Computed values

Experimentally, YFe3 (R-3m) has an ordered moment of 1.77 μB (polycrystal, for Fe, 2 K, mean over Fe sites).
Task: estimate the rSCAN result for YFe3 [R-3m].
Answer: density of states N(E) averaged over approximately E_F ± 0.4 eV 0.765 states/eV per atom, spin polarization near E_F -49.83 % and largest local spin magnetic moment μ_spin 2.478 Bohr magnetons

Experiment gives PbS (Fm-3m) an ionisation energy of 5 eV (photoemission threshold).
Task: estimate the r2SCAN result for a PbS(11-20) slab [P6_3mc, No. 186] (4.1 Å film).
Answer: VBM depth below vacuum 5.0 eV

Q: What does PBEsol give for a Si2N2O(010) slab [Cmc2_1, No. 36] (11.0 Å film)?
A: The computed electronic band gap is 3.1 eV.

Experimentally, Cu (Fm-3m) has a mean surface energy of 1.65 J/m².
Q: What does PBEsol+D3(BJ) give for a fcc Cu(110) slab (5.1 Å film) (remark: doubtful: it includes the strain energy of another functional's geometry)?
A: The surface energy per unit area is 2.8 J/m².

Q: What does PBE give for a neutral vacancy on the hafnium sublattice (VHf) (site 2 of 3) in ZrHf3CN3 [R3m, No. 160] (32-atom cell, from the pure elements)?
A: The ΔE_f is 2.2 eV.

Task: estimate the LDA result for a RuRe(10-10) slab [P-3m1, No. 164] (7.1 Å film) (remark: doubtful: it includes the strain energy of another functional's geometry).
Answer: surface energy per unit area 3.5 J/m²

Experimentally, KI (Fm-3m) has an electron affinity of 1.2 eV.
Q: What does PBEsol give for a NaCl-type KI(001) slab (17.5 Å film)?
A: The E_vac − E_CBM is 1.8 eV.

Task: estimate the PBE result for a Cd2PI(11-20) slab [P3m1, No. 156] (4.3 Å film) (remark: doubtful: it includes the strain energy of another functional's geometry).
Answer: surface energy per unit area 0.2 J/m²